First-principles data

fluorite-type Al2Pt [Fm-3m] by phonons alone in r2SCAN, at 300 K → mean free path of electrons at 300 K 13.2 nm
Cs2Te3 [Immm] by r2SCAN+rVV10 with independent particles and HSE06's gap → electronic permittivity by independent particles 8.94, spread of the onset of absorption between polarisations 0.89 eV, limiting solar efficiency of a film 500 nm thick 12.7 %
HgZr2 [I4/mmm] by PBEsol → density 9.77 g/cm³, states at Fermi level 1.13 per eV per atom
InPd3Na2 [R-3m] by r2SCAN, at 300 K with vibrations → volume at 300 K with vibrations by r2SCAN 19.48 Å³ per atom
InSiTe3 [R-3] by r2SCAN+rVV10 → density 5.58 g/cm³, energy above competing phases -52 meV/atom, cohesive energy 3.29 eV/atom
Rh4InLiO8 [F-43m] by DD-r2SCANH with spin-orbit coupling → calculated band gap 2.3 eV
NbSeCl [C2/m] by r2SCAN+D4 → density 5.23 g/cm³, energy above competing phases 152 meV/atom, states at Fermi level 0.02 per eV per atom
beta-ZrI2 by vdW-DF3-opt2 → formation energy -0.9 eV per atom [experiment: ZrI2 (phase not stated): formation enthalpy -259 kJ/mol (298 K)]
BaIn2PoO6 [R3] by a calculation of effective masses (r2SCAN on HSE06's structure, without spin-orbit coupling) → hole mass in the lightest direction 2.38 mₑ, hole mass in the heaviest direction 15.76 mₑ, holes' distance to the next band at their edge 0.77 eV, least vertical distance from the electrons' band to the next, near its edge, in r2SCAN 1.33 eV, holes' least distance to the next band, among the states near their edge 0.46 eV
LiTiIr2 [P4/mmm] by r²SCAN → volume 13 Å³ per atom
V3MoP4 [P-6m2] by r²SCAN → formation energy -0.8 eV per atom
PbTl2I4 [Cmmm] by r2SCAN+rVV10 → volume 46 Å³ per atom
ZnLi2SiS4 [I-4] by a calculation of effective masses (r2SCAN on HSE06's structure, without spin-orbit coupling) → mean hole mass in r2SCAN 1.50 mₑ, density-of-states mass of the electrons 0.52 mₑ, electron mass in the lightest direction 0.49 mₑ, electron mass in the heaviest direction 0.58 mₑ, electrons' distance to the next band at their edge 0.47 eV, density-of-states mass of the holes 2.55 mₑ
Rb2UO4 [I4/mmm] by r²SCAN → density 5.92 g/cm³, energy above competing phases -90 meV/atom, cohesive energy 5.46 eV/atom
MgHg2ZnS4 [I-42m] by r²SCAN → volume 23 Å³ per atom
KBiI4O12 [Cc] by r2SCAN+rVV10 → exfoliation energy 56.2 meV/Å²
Ag3Yb [Pmmn] by PBE → formation energy -0.2 eV per atom
LuSbO3 [R-3] by r2SCAN+rVV10 → net magnetic moment 0.0 μB per atom
LaMg2 [P63/mmc] by r²SCAN → volume 28 Å³ per atom [experiment: LaMg2 (Fd-3m): volume 28.49 Å³/atom (295 K, diffraction)]
WTlRbO4 [C2/m] by r²SCAN → electronic permittivity 3.15, lowest optical vibration at Γ 25 cm⁻¹, highest vibration at Γ, with the longitudinal shift 937 cm⁻¹
AgBa2Tl2O6 [I4/mmm] by r²SCAN → formation energy -1.5 eV per atom
MoPbCa2O6 [R3] by HSE06 → calculated least direct gap 3.47 eV, calculated band gap with spin-orbit coupling 3.16 eV
AlMo2GeB2 [Amm2] by a learned potential, which relaxed it where DFT didn't → volume, as a learned potential alone relaxes it 11.49 Å³ per atom, formation energy, as a learned potential alone relaxes it -0.293 eV per atom, energy above rivals, as a learned potential alone relaxes it 99 meV per atom
SnMnCs2Cl6 [P4/mmm] by HSE06 → calculated band gap 1.9 eV